scheelite-type barium tungstate (space group I41/a) was studied in r²SCAN0, where its computed electronic band gap equals 7.56 eV.
Within r²SCAN+rVV10, tin selenohypodiphosphate (Sn2P2Se6) (space group P21/c) is found to have a computed electronic band gap of 1.36 eV. In experiments on Sn2P2Se6 (P21/c), the band gap is 1.73 eV (single crystal).
Mg2CdZn2Te5 (space group C2) was studied in HSE06 hybrid DFT, where its computed electronic band gap equals 2.52 eV.
triclinic ferric vanadate was studied in r²SCAN+U, where its computed electronic band gap equals 2.59 eV. Measurements on it find an optical gap of 2.1 eV.
Within HSE06 hybrid DFT, SrSi6N8 (space group Imm2) is found to have a computed electronic band gap of 4.47 eV. Experiment gives it a band gap of 3.6 eV (powder, diffuse reflectance edge).
dicobalt germanide (Co2Ge) (space group Pnma) was studied in r2SCAN meta-GGA, where its computed electronic band gap equals 0.00 eV. Experimentally, Co2Ge (hexagonal, P63/mmc) has a band gap of 0 eV (metallic, no gap).
BaScPd2 (space group Pmmn) was studied in r²SCAN+rVV10, where its computed electronic band gap equals 0.00 eV.
Within r2SCAN meta-GGA, PrPdAl (space group P-62m) (remark: 4f levels left out) is found to have a computed electronic band gap of 0.00 eV.
Within HSE06 hybrid DFT, CdPbGeAsP (space group P1) is found to have a computed electronic band gap of 0.00 eV.
MgZr2O5 (space group Cmcm) was studied in DD-r²SCANH with spin-orbit coupling, where its computed electronic band gap equals 7.38 eV.
Within r2SCAN meta-GGA, Ti6Si2B (space group P-62m) is found to have a computed electronic band gap of 0.00 eV.
Er2O2Te (space group I4/mmm) was studied in TASK (remark: 4f levels left out), where its computed electronic band gap equals 1.90 eV.
ErIrGe (space group Pnma) was studied in r2SCAN meta-GGA (remark: 4f levels left out), where its computed electronic band gap equals 0.00 eV.
Er2AlS (space group Cmcm) was studied in HSE06 hybrid DFT (remark: 4f levels left out), where its computed electronic band gap equals 0.00 eV.
Sm6WO12 (space group R-3) was studied in HSE06 hybrid DFT (remark: 4f levels left out), where its computed electronic band gap equals 4.40 eV.
Within HSE06 hybrid DFT, NaAu3O4 (space group Pm-3n) is found to have a computed electronic band gap of 0.00 eV.